| formula | space group | case | method | remark | result | experiment |
|---|---|---|---|---|---|---|
| NaSrAlH6 | F-43m | +1.5% shear strain between [001] and [110] | r2SCANh | - | calculated smallest direct gap 3.805 eV; strain energy per atom 0.211 meV per atom; shear stress σ_s 0.402 GPa | - |
| Ag3 F7 Zr1 | Cm, no. 8 | - | PBE0 | - | calculated smallest direct gap 4.273 eV | - |
| B5N4P | I-4 | +1.6% uniaxial strain along [001] | SOGGA11-X | - | calculated smallest direct gap 6.717 eV | - |
| Au1 La1 Se2 | C2/m, no. 12 | - | hybrid DFT (HSE06) | - | calculated smallest direct gap 1.988 eV | - |
| Cd5 S1 Te4 | Imm2, no. 44 | - | revPBE0 | - | calculated smallest direct gap 2.024 eV | - |
| Ba3 Se2 Te1 | P-3m1, no. 164 | - | DD-RSH-CAM | - | calculated smallest direct gap 3.216 eV | - |
| In1 O8 Sc1 W2 | P-3m1, no. 164 | at 8 GPa | WC | - | calculated smallest direct gap 2.299 eV | - |
| delafossite AgInO2 | R-3m, no. 166 | - | r2SCANh | - | calculated smallest direct gap 2.388 eV | smallest direct gap 3.0 eV (3-layer polytype, powder, diffuse reflectance) |
| NaCuSe | P63/mmc | - | DFT (r2SCAN) | - | calculated smallest direct gap 0.498 eV | - |
| Au2 Ga2 Se3 Te1 | C2, no. 5 | - | DFT-PBEsol | doubtful: the gap is so narrow that the bands may be crossed or inverted | calculated smallest direct gap 0.055 eV | - |
| Cd1 S1 Se1 Zn1 | Cm, no. 8 | -0.5% biaxial strain in the (001) plane | HISS | - | calculated smallest direct gap 2.551 eV | Cd0.5Zn0.5S0.5Se0.5 (wurtzite, P63mc): band gap 2.45 eV (film, 300 K, optical transmission) |
| Cd3 Te5 Zn2 | R3m, no. 160 | -1.5% uniaxial strain along [11-20] | hybrid DFT (HSE06) | - | calculated smallest direct gap 1.536 eV; strain energy per atom 1.122 meV per atom; uniaxial stress (+ tensile, − compressive) -0.733 GPa | Zn0.40Cd0.60Te (alloy, F-43m): band gap 1.84 eV (film, 4.5 K, exciton photoluminescence plus binding energy) |
| Mg1 O2 Zn1 | P-3m1, no. 164 | +1% uniaxial strain along [0001], other dimensions held | hybrid DFT (HSE06) | - | calculated smallest direct gap 3.639 eV | Mg1 O2 Zn1 (alloy, P63mc): band gap 4.5 eV (film) |
| Ca1 Cu2 Ge1 Te4 | I-42m, no. 121 | -1.6% biaxial strain in the (100) plane | hybrid DFT (HSE06) | - | calculated smallest direct gap 1.671 eV; strain energy per atom 1.788 meV per atom; mean in-plane stress σ_∥ (positive = tensile) -0.584 GPa | - |
| Ge | - | at 3 GPa | hybrid DFT (HSE06) | - | calculated smallest direct gap 1.176 eV | - |
| 3R-MoSe2 | R3m | -1% uniaxial strain along [11-20] | HSE06+D3 | - | calculated smallest direct gap 2.063 eV; strain energy per atom 1.248 meV per atom; uniaxial stress (+ tensile, − compressive) -1.912 GPa | unstrained MoSe2 (P63/mmc): smallest direct gap 1.55 eV (single crystal, 300 K, A exciton transition energy, exciton binding not added, piezoreflectance) |
| Mg2ZnO3 | P-6m2 | - | M11 | - | calculated smallest direct gap 10.09 eV | - |
| S2 Se1 Te1 Zn4 | Cm, no. 8 | +1.2% uniaxial strain along [100] | DFT-PBEsol | - | calculated smallest direct gap 0.633 eV | - |
| Cl6 Ge1 Sb1 Tl1 | P312, no. 149 | on the lattice of TlGeSbBr6 | hybrid DFT (HSE06) | - | calculated smallest direct gap 3.454 eV | - |
| Ba1 O2 Zn1 | Cmcm, no. 63 | at 15 GPa | hybrid DFT (HSE06) | - | calculated smallest direct gap 4.279 eV | - |
| C4 Ge1 Si4 Sn1 | I-4, no. 82 | +1.5% uniaxial strain along [001], other dimensions held | hybrid DFT (HSE06) | - | calculated smallest direct gap 1.811 eV | - |
| B3 N1 P2 | P3m1, no. 156 | - | hybrid DFT (HSE06) | - | calculated smallest direct gap 1.921 eV; directional harmonic mean hole mass ⟨1/m_h*⟩⁻¹ 0.375 m₀; Hill-averaged shear modulus G_H 152.4 GPa; isotropic Young's modulus in the Voigt–Reuss–Hill (VRH) scheme 367.0 GPa; c11 379.6 GPa; c12 149.3 GPa | - |
| Ba1 Cd1 P2 Sr1 | Cmc21, no. 36 | - | GLLB-SC | - | calculated smallest direct gap 1.972 eV | - |
| MgZnSSe | P63mc | at 4 GPa | hybrid DFT (HSE06) | - | calculated smallest direct gap 3.371 eV | - |
| HfGeO4 | I41/a | -1.2% biaxial strain in the (001) plane | DD-RSH-CAM+SOC | - | calculated smallest direct gap 7.961 eV | - |
| As1 Bi1 Ca2 K2 | P4mm, no. 99 | +0.75% biaxial strain in the (001) plane | DD-r2SCANH | - | calculated smallest direct gap 2.238 eV | - |
| F6 Pb1 Pd1 | R-3, no. 148 | - | hybrid DFT (HSE06) | doubtful: it relaxed to a cell whose proportions differ from the given one's by over 8% | calculated smallest direct gap 3.654 eV; directional harmonic mean hole mass ⟨1/m_h*⟩⁻¹ 1.083 m₀; Hill-averaged shear modulus G_H 9.86 GPa; isotropic Young's modulus in the Voigt–Reuss–Hill (VRH) scheme 19.27 GPa; c11 17.70 GPa; c12 -8.17 GPa | - |
| CsCd2GaSe4 | I-42m | - | hybrid DFT (HSE06) | - | calculated smallest direct gap 1.111 eV | - |
| Mg2 O7 V2 | P-1, no. 2 | +0.8% uniaxial strain along [100] | r2SCAN+rVV10 | - | calculated smallest direct gap 3.071 eV | - |
| 2H-WS2 | P63/mmc, no. 194 | -1% uniaxial strain along [1-100] | optB86b-vdW | - | calculated smallest direct gap 1.867 eV | unstrained WS2 (P63/mmc): smallest direct gap 1.97 eV (spectroscopic ellipsometry) |
| Al1 Ga1 In2 N4 | R3m, no. 160 | - | hybrid DFT (HSE06) | - | calculated smallest direct gap 1.600 eV | - |
| Al4 As1 N3 | Cm, no. 8 | - | hybrid DFT (HSE06) | doubtful | calculated smallest direct gap 0.385 eV | - |